Simulation summary

A15 Nb3Si (Pm-3n), biaxially strained by +2% in the (001) plane by hybrid DFT (HSE06) -> calculated band gap 0.0 eV [experiment: unstrained Nb3Si (Pm-3n): band gap 0 eV (a metal, no gap)]
AgHg2GaTe4 (I-42m), -2.4% biaxial strain in the (001) plane by DFT-PBEsol -> calculated band gap 0.0 eV
InO2STi4 (P-6m2) by hybrid DFT (HSE06) -> calculated band gap 0.0 eV
B3N2P (I-4m2), at 12 GPa by DSH -> calculated band gap 2.2 eV
MoPt (Pmma), -0.8% biaxial strain in the (010) plane by AM05 -> calculated band gap 0.0 eV
Al4Co6NbTa (I4/mmm), biaxially strained by -0.75% in the (001) plane by HSEsol -> calculated band gap 0.0 eV
Al4As2NP (P-4m2) by DFT (LDA) -> calculated band gap 0.7 eV
ordered Ga0.5Al0.5N (R3m), under 4 GPa by GW (G₀W₀@r2SCAN) -> calculated band gap 4.5 eV
ordered Mg0.25Zn0.75Se (P-4m2) by PBEsol0 -> calculated band gap 3.1 eV
Al3Cu6MoTa2 (Cmmm) by vdW-DF3-opt1 -> calculated band gap 0.0 eV
CdSSeZn (P-4m2) by GW (G₀W₀@r2SCAN) -> calculated band gap 2.2 eV [experiment: Cd0.5Zn0.5S0.5Se0.5 (wurtzite, P63mc): band gap 2.45 eV (film, 300 K, optical transmission)]
GaPSi (R3m) by hybrid DFT (HSE06) -> calculated band gap 1.7 eV
cubic perovskite BaMoO3 (Pm-3m), +3.6% biaxial strain in the (001) plane, other dimensions held by PBEsol+DMFT -> calculated band gap 0.0 eV
RhAsS (Pmn21) by PBEsol+DMFT -> calculated band gap 0.4 eV [experiment: RhAsS (phase not stated): band gap 1.2 eV]
CrF6Sb (R-3), at the lattice parameters of MoSbF6 by PBEsol0 (remark: doubtful: it relaxed to a cell whose proportions differ from the given one's by over 8%) -> calculated band gap 5.3 eV
CdS4Te2Zn5 (P3m1) by hybrid DFT (HSE06) -> calculated band gap 0.5 eV
ordered Si0.75Ge0.25S2 (I-42m) by HISS+SOC -> calculated band gap 2.9 eV
Hf2S10Sn3 (P-3m1), shear strain of +1.8% between the [11-20] and [0001] directions by HSE06+D3(BJ) -> calculated band gap 1.9 eV
AlMgO4Sc (Imma) by DFT (LDA) -> calculated band gap 4.1 eV
AsPPdRb2 (P2_1/m), +2.4% biaxial strain parallel to (001), zero out-of-plane strain by hybrid DFT (HSE06) -> calculated band gap 1.7 eV
BiGd2O2 (I4/mmm), biaxially strained by -2% in the (001) plane by PBEsol+SOC -> calculated band gap 0.0 eV
AlB2InN4 (Pmm2) by evGW@r2SCAN -> calculated band gap 3.7 eV
MgCdZn3S5 (R3m), +2% uniaxial strain along [1-100] by DFT-PBEsol -> calculated band gap 1.6 eV
Al4Ga3Y2Zn (P-4m2) by hybrid DFT (HSE06) -> calculated band gap 0.0 eV